Benchmark for SrV10O15 (Cmce)

Volume: calculated: r2SCAN 10.42 Å³/atom; r2SCAN+U 10.69 Å³/atom; PBEsol 9.736 Å³/atom | lab: 10.29 Å³/atom (diffraction)